Computed values

crystal & symmetry & case & measured & theory & remark & result \\
\hline
Sr2BaIn & P4mm & on the lattice of Sr2BaAl & - & SevenNet-0 (machine-learned potential) & without LO-TO splitting & highest phonon wavenumber at q = 0 (without LO–TO splitting) 89 cm⁻¹ \\
As1 Ca4 F2 P1 & Pmm2 & - & - & PBEsol & doubtful & total (electronic + ionic) dielectric constant 15.1 \\
scandium thallium indium chloride (ScTl$_2$InCl$_6$) & R3 & uniaxial [1$\bar{1}$00] strain of +3% & - & PBEsol & - & volume 30.4 Å3/atom \\
AgCdSeF & P4/nmm & - & - & r²SCAN & - & formation energy -1.05 eV/atom \\
Al3 P2 Sb1 & P3m1 & uniaxial [11$\bar{2}$0] strain of -2.4% & - & PBEsol & without LO-TO splitting & highest phonon wavenumber at q = 0 (without LO–TO splitting) 429 cm⁻¹ \\
palladium platinum germanide (PdPtGe) & P4/nmm & - & - & SCAN & - & electronic density of states near the Fermi level (within about 0.2 eV) 0.152 states/eV per atom \\
Pd$_3$Cu$_5$ intermetallic & Cmmm & uniaxial [001] strain of +2.4% & - & r²SCAN & without LO-TO splitting & highest phonon wavenumber at q = 0 (without LO–TO splitting) 242 cm⁻¹ \\
Al2TeSe4 & I4/m & -3% uniaxial strain along [110] & - & PET-OMAD-S (machine-learned potential) & - & strain-induced change in total energy 2.908 meV/atom; axial stress under uniaxial loading (tensile positive) -1.286 GPa \\
ordered Ga$_{0.75}$Al$_{0.25}$P & P3m1 & - & - & r²SCAN & - & formation energy -0.57 eV/atom \\
Hf1 S3 Se1 Ta1 & P3m1 & - & - & r²SCAN & - & electronic density of states near the Fermi level (within about 0.2 eV) 0.358 states/eV per atom \\
ordered AgBr$_{0.2}$I$_{0.8}$ & I4/mmm & (110)-plane biaxial strain: +2%, cell clamped out of plane & - & DSH+SOC & - & calculated lowest direct band-gap energy E$_{dir}$ 3.433 eV \\
potassium strontium iodide (KSrI$_3$) & Cmcm & - & - & WC & - & calculated band gap 3.67 eV \\
Cd1 Mg2 S2 Se1 & R3m & - & - & HSE06 & - & conduction-band effective mass 0.21 m₀ \\
Al2 In2 N1 Sb3 & Amm2 & - & - & HSE06 & without LO-TO splitting & highest phonon wavenumber at q = 0 (without LO–TO splitting) 942 cm⁻¹ \\
ordered CuGa$_{0.5}$Al$_{0.5}$SSe & C2 & - & - & HSE06 & - & calculated band gap 2.18 eV \\
thallium lead chloride (Tl$_2$PbCl$_6$) & P$\bar{3}$m1 & - & - & PBEsol & doubtful & direction-averaged optical dielectric constant 4.510; mean long-wavelength refractive index 2.124 \\
HgCd4STe4 & R3m & +0.8% biaxial strain in the (0001) plane & - & Stillinger-Weber (force field) & - & volume 32.3 Å3/atom \\
W$_2$RuIr intermetallic & I4/mmm & - & - & LDA & - & volume 14.4 Å3/atom \\
ordered ZrS0.5Se0.5Te & P3m1 & cell parameters taken from Mo2SSeTe2 & - & mTASK & - & calculated band gap 0.00 eV \\
CaBiO3 & R3 & at 5 GPa & - & HISS & - & calculated lowest direct band-gap energy E$_{dir}$ 3.982 eV \\
HgZn3Se2Te2 & P3m1 & +3% uniaxial strain along [11-20] & - & PBEsol & - & strain-induced change in total energy 3.663 meV/atom; axial stress under uniaxial loading (tensile positive) 1.500 GPa \\
Au3 Nb1 Se1 Te3 & R3m & - & - & HLE17 & - & conduction-band effective mass 1.26 m₀ \\
C1 N1 & Pnnm & - & C1 N1 (Pbca): highest zone-centre phonon 2340 cm⁻¹ (20 K, Raman spectroscopy) & optB88-vdW & without LO-TO splitting & highest phonon wavenumber at q = 0 (without LO–TO splitting) 1307 cm⁻¹ \\
BaCu$_2$Al intermetallic & P6$_3$/mmc & - & - & PBEsol & - & bulk modulus 54 GPa \\
gallium thallium fluoride (GaTlF$_6$) & R$\bar{3}$ & - & - & r²SCAN-L & - & volume 13.2 Å3/atom \\
barium titanium sulfide (Ba$_3$Ti$_2$S$_7$) & I4/mmm & external pressure of 2 GPa & - & LDA & - & electronic density of states near the Fermi level (within about 0.4 eV) 0.261 states/eV per atom \\
ZrMgSi & P-6m2 & - & - & HISS & - & electronic density of states near the Fermi level (within about 0.2 eV) 0.182 states/eV per atom; average electron speed at the Fermi level 5.398 10⁵ m/s; isotropic shear modulus μ (Hill approximation) 56.94 GPa; Hill-averaged Young's modulus 144.4 GPa; elastic stiffness constant C$_{11}$ 195.1 GPa; elastic stiffness constant C$_{12}$ 90.83 GPa \\
BeTe (beryllium telluride) & P4$_2$/mnm & uniaxial [110] strain of +1% & unstrained BeTe (zincblende, F-43m): density 5.09 g/cm³ (calculated density) & r²SCAN & - & lattice parameter a 6.900 angstrom; c lattice constant 4.008 angstrom; ρ$_{calc}$ 4.755 g/cc; mean distance to the closest neighbouring atom 2.430 angstrom; shortest Be nearest-neighbour distance 2.428 angstrom; distance from beryllium to the furthest atom in its first coordination sphere 2.483 angstrom \\
Mg$_5$TiGa$_2$ intermetallic & C222 & - & - & PBEsol & - & formation energy -0.03 eV/atom \\
ordered CdS$_{0.2}$Se$_{0.8}$ & I$\bar{4}$m2 & - & - & r²SCAN & - & volume 28.1 Å3/atom \\
Ti$_4$Zn intermetallic & I4/mmm & - & - & SevenNet-l3i5 (machine-learned potential) & - & formation energy -0.11 eV/atom \\
Ba2GeAl & R3m & - & - & HSE06 & - & electronic density of states near the Fermi level (within about 0.2 eV) 0.585 states/eV per atom; average electron speed at the Fermi level 3.915 10⁵ m/s \\